First-principles data

DD-RSH-CAM run on Ba2BiSbO6 in R-3, +1% biaxial strain in the (0001) plane finished: theoretical bandgap = 3.66 eV
r2SCAN meta-GGA run on TaTi2SiC4 in P3m1, trigonal, -0.8% uniaxial strain along [0001] finished: cell volume per atom = 12.7 A^3/atom
rVV10 run on NaCl-type HgS finished: cell volume per atom = 22.1 A^3/atom; vs measured: HgS (F-43m): volume = 25.05 Å³/atom (diffraction)
HSE06 hybrid DFT run on Be2TeO in P-4m2 finished: DOS within ~0.4 eV of EF = 0.066 states/eV per atom
DFT-LDA run on Hf2CrN in P63/mmc (remark: not the ground state) finished: cell volume per atom = 14.0 A^3/atom
r2SCAN meta-GGA run on Sr2AsCl in R-3m, rhombohedral, +2% biaxial strain in the (0001) plane finished: cell volume per atom = 31.9 A^3/atom
DFT (PBEsol) run on ZrPd2Ga in Fm-3m, cubic finished: theoretical bandgap = 0.00 eV
r2SCAN meta-GGA run on ordered TaZrGe0.5Si0.5 in P4mm, tetragonal finished: heat of formation = -0.30 eV/atom